DFT results

Calculations on PbCdZnO₃ (space group P4mm) (at 3 GPa) with r²SCAN+rVV10 yield a (V − V_0)/V_0 of -6.945 %. With r2SCAN, we obtain for NbTaScYO₈ (space group P2) (uniaxial strain ε = -2.4% along [001]) an effective mass of electrons of 2.22 m0. Calculations on Hf5SiN8 (space group R-3m) with PBEsol yield an effective mass of electrons of 0.33 m0. In experiments on Al0.5Ga1.5O3 (alloy, monoclinic beta, C2/m), the band gap is 5.15 eV (film, XPS energy loss onset). With rSCAN, we obtain for AlGa₃O₆ (space group Cm) a calculated smallest valence-to-conduction band gap at the same k-point of 3.407 eV. With PBE, we obtain for thortveitite-type In₂Si₂O₇ (at 5 GPa) an effective mass of electrons of 0.36 m0. Calculations on PbSiC₂ (space group R3m) with optB88-vdW yield a V/N of 15 Å³/atom. Calculations on Li2CuBr3 (space group P-3m1) with PBEsol yield a c33 of 60.32 GPa, a c44 of 13.30 GPa, a Poisson's ratio (Voigt–Reuss–Hill average) of 0.329, a longitudinal sound speed in the polycrystalline material of 3.562 km s⁻¹, an isotropic aggregate V_S of 1.800 km s⁻¹ and a Θ_D (elastic) of 223.2 K. With r2SCAN, we obtain for TiZrSe₄ (space group R3̄m) a mass per unit volume of 5.957 g/cm3, a mean nearest-neighbour (NN) spacing of 2.627 Å, a unit-cell edge length a of 4.926 Å, a unit-cell parameter c of 18.11 Å and a mean distance between the Se site and its first-shell neighbors of 3.004 Å. Calculations on IrZr₂ (space group I4/mcm) with WC yield a near-Fermi-level density of states (DOS, window half-width ≈ 0.2 eV) of 1.093 states/eV per atom. With PBE, we obtain for ZnBeSe₂ (space group P3m1) a formation energy per atom of -0.7 eV/atom. With r2SCAN, we obtain for epsilon-CoSi (+2.4% isotropic strain within the (111) plane) an E_strain of 16.65 meV/atom and an avg. in-plane stress (+ = tension) of 10.31 GPa. Calculations on WTiC (space group P3m1) with PET-OMat-S (machine-learned potential) yield a G_Hill of 108.8 GPa, a Young's modulus (Voigt–Reuss–Hill average) of 280.7 GPa, a c11 of 424.4 GPa, a c12 of 116.2 GPa, a c13 of 134.9 GPa and a c33 of 389.4 GPa.